Task: estimate the HSE06@PBE result for Sr2PI in R-3m.
Answer: calculated direct band gap 2.416 eV

Task: estimate the HSE06@PBE result for hexagonal InGaO3 (at 6 GPa).
Answer: calculated direct band gap 3.654 eV
When InGaO3 (β-Ga2O3 type, C2/m) at ambient pressure is measured, the band gap is 3.3 eV (approximate).

Task: estimate the DFT (LDA) result for sodium lanthanum oxide (NaLaO2) in R-3m.
Answer: calculated direct band gap 4.417 eV

Q: What does DFT-PBEsol give for rock-salt LiCl in Fm-3m (+2.4% biaxial strain in the (001) plane)?
A: The calculated direct band gap is 6.144 eV.
In experiments on unstrained LiCl (Fm-3m), the optical gap is 8.6 eV (lowest absorption peak).

Q: What does DFT (LDA) give for rock-salt BaSe in Fm-3m (+1% biaxial strain in the (001) plane, other dimensions held)?
A: The calculated direct band gap is 1.976 eV.
Experimentally, unstrained BaSe (NaCl structure, Fm-3m) has a smallest direct gap of 3.66 eV (2 K, at X).

Task: estimate the HSE06@PBE result for cubic dirubidium selenide (+1.2% biaxial strain in the (001) plane).
Answer: calculated direct band gap 2.898 eV

Q: What does GW (G0W0 from LDA) give for t-zirconium(IV) oxide (+1% uniaxial strain along [110])?
A: The calculated direct band gap is 5.782 eV.
In the lab, ZrO2 (tetragonal, P42/nmc) shows a smallest direct gap of 5.87 eV (film, nanostructure, 5 nm layers in Al2O3 nanolaminate, Al2O3 absorption subtracted, optical transmission and reflection).

Task: estimate the DFT (r2SCAN) result for ZnO in F-43m (-3% biaxial strain in the (111) plane, other dimensions held).
Answer: calculated direct band gap 1.201 eV
As measured, unstrained ZnO (zinc blende, F-43m) has a band gap of 3.27 eV.

Task: estimate the DFT (LDA) result for Ca3SbCl3 in Pm-3m.
Answer: calculated direct band gap 1.542 eV

Task: estimate the DFT (LDA) result for layered α-lithium aluminium oxide (+3.38% shear strain between [0001] and [1-100]).
Answer: calculated direct band gap 6.437 eV

Task: estimate the optB88-vdW result for half-Heusler ScAuSn in F-43m (at 0.5 GPa).
Answer: calculated direct band gap 1.333 eV

Q: What does DFT (r2SCAN) give for GaIn2P3 in P3m1?
A: The calculated direct band gap is 0.935 eV.

Q: What does DFT (LDA) give for calcite (calcium carbonate) (-1.5% uniaxial strain along [0001])?
A: The calculated direct band gap is 5.080 eV.

Task: estimate the GW (G0W0 from PBE) result for zinc-blende ZnS (+1.6% biaxial strain in the (001) plane).
Answer: calculated direct band gap 3.242 eV
Experiment gives unstrained ZnS (sphalerite, F-43m) a band gap of 3.54 eV (298 K).

Task: estimate the GW (G0W0 from PBE) result for β-cristobalite silicon(IV) oxide in I-42d (-2% uniaxial strain along [001]).
Answer: calculated direct band gap 8.970 eV
As measured, unstrained SiO2 (P42/mnm) has an optical gap of 8.75 eV (single crystal, 290 K, optical absorption threshold).

Task: estimate the HSE06@PBE result for HfPtSi in F-43m (+2.4% biaxial strain in the (001) plane, other dimensions held).
Answer: calculated direct band gap 2.577 eV

Q: What does GW (G0W0 from PBE) give for rock-salt calcium monosulfide in Fm-3m (+2.4% biaxial strain in the (001) plane)?
A: The calculated direct band gap is 5.011 eV.
Experimentally, unstrained CaS (Fm-3m) has a smallest direct gap of 5.3 eV.

Task: estimate the hybrid DFT (HSE06) result for CsK2Sb in Fm-3m (at 1.5 GPa).
Answer: calculated direct band gap 1.969 eV
In the lab, CsK2Sb (cubic, Fm-3m) shows a band gap of 1.0 eV (p-type photocathode).

Q: What does hybrid DFT (HSE06) give for perovskite potassium magnesium hydride?
A: The calculated direct band gap is 5.949 eV.

Task: estimate the DFT-PBEsol result for GaBP2 in P-4m2.
Answer: calculated direct band gap 0.618 eV

Q: What does GW (G0W0 from PBE) give for dipotassium monosulfide (K2S) in Fm-3m?
A: The calculated direct band gap is 4.427 eV.

Q: What does DFT-PBEsol give for w-boron nitride?
A: The calculated direct band gap is 8.213 eV.
As measured, BN (hexagonal (layered), P63/mmc) has a smallest direct gap of 6.42 eV (film, 300 K, photocurrent excitation spectroscopy).

Task: estimate the DFT (LDA) result for hexagonal zinc telluride in P63mc (at 1.5 GPa).
Answer: calculated direct band gap 1.508 eV
In the lab, ZnTe (P63mc) shows a band gap of 2.3 eV (nanostructure, micro-photoluminescence of single nanowires at room temperature).

Task: estimate the DFT-PBEsol result for cubic antiperovskite Ca3NBi.
Answer: calculated direct band gap 0.308 eV

Q: What does GW (G0W0 from PBE) give for diamond (carbon) (at 3 GPa)?
A: The calculated direct band gap is 7.461 eV.
In the lab, C (diamond, Fd-3m) at ambient pressure shows a smallest direct gap of 7.0 eV (approximate, optical spectrum threshold).

Task: estimate the HSE06@PBE result for BeZnS2 in P3m1 (+1% uniaxial strain along [0001]).
Answer: calculated direct band gap 4.376 eV

Task: estimate the mBJ result for β-sodium azide (at 5 GPa).
Answer: calculated direct band gap 5.461 eV

Q: What does PBE0@PBE give for tetragonal calcium dicarbide (-3% uniaxial strain along [110])?
A: The calculated direct band gap is 4.301 eV.

Q: What does HSE06@PBE give for rutile tin(IV) oxide in P42/mnm (+0.5% uniaxial strain along [001])?
A: The calculated direct band gap is 2.688 eV.
Measurements on unstrained SnO2 (rutile, P42/mnm) find a band gap of 3.7 eV (0 K).

Task: estimate the DFT-PBEsol result for Rb2PtC2 in P-3m1 (+3% biaxial strain in the (0001) plane).
Answer: calculated direct band gap 0.949 eV

Task: estimate the DFT-PBEsol result for alpha-anhydrous beryllium sulfate (+2.4% biaxial strain in the (001) plane).
Answer: calculated direct band gap 7.066 eV

Q: What does GW (G0W0 from PBE) give for ordered Mg0.5Zn0.5O in P4/mmm (+2.4% biaxial strain in the (110) plane)?
A: The calculated direct band gap is 4.222 eV.
Experiment gives Mg0.5Zn0.5O (alloy, P63mc) a band gap of 4.5 eV (film).